Simulation summary

Compound & Space group & Theory & Fundamental gap from vertex-corrected quasiparticle self-consistent GW [eV] & Minimum vertical gap Eg,dir at the vertex-corrected QSGW level [eV] & lab value \\
\hline
tetragonal Ca3CdO4 & P4/mmm & QSGW with the vertex & 4.42 & 5.26 & - \\
rhombohedral CaCdS2 & R-3m & QSGW with the vertex & 3.90 & 4.11 & - \\
orthorhombic KB3CN2 & Amm2 & QSGW with the vertex & 2.15 & 2.15 & - \\
Bi4Si3O12 & I-43d & QSGW with the vertex & 6.91 & 7.00 & optical gap = 4.35 eV (single crystal, transmission cut-off wavelength) \\
orthorhombic K2CuVTe4 & Fddd & QSGW with the vertex & 0.48 & 0.83 & - \\
CsRb(SH)(SeH) & P21/m & QSGW with the vertex & 5.65 & 5.65 & - \\
tetragonal BaHgTe2 & I4/mcm & QSGW with the vertex & 1.33 & 1.61 & - \\
triclinic HgGaO2 & P-1 & QSGW with the vertex & 0.67 & 1.76 & - \\
wurtzite BeO & - & QSGW with the vertex & 11.56 & 11.56 & band gap = 10.6 eV \\
Ba3SnSe3S & R3m & QSGW with the vertex & 2.24 & 2.24 & - \\
Ca3TeO6 & P21/c & QSGW with the vertex & 7.13 & 7.44 & - \\
tetragonal CdZnBe2Te4 & I-4 & QSGW with the vertex & 3.34 & 3.42 & - \\
monoclinic CaYGaGeO6 & Pc & QSGW with the vertex & 6.73 & 6.88 & - \\
clinopyroxene ZnSiO3 & - & QSGW with the vertex & 7.67 & 7.86 & - \\
trigonal BaBi2O6 & P-31m & QSGW with the vertex & 3.94 & 3.98 & optical gap = 2.6 eV (diffuse reflectance), band gap = 1.93 eV (PbSb2O6 type) \\
antiperovskite Ca3SnO & Pm-3m & QSGW with the vertex & 0.65 & 0.65 & - \\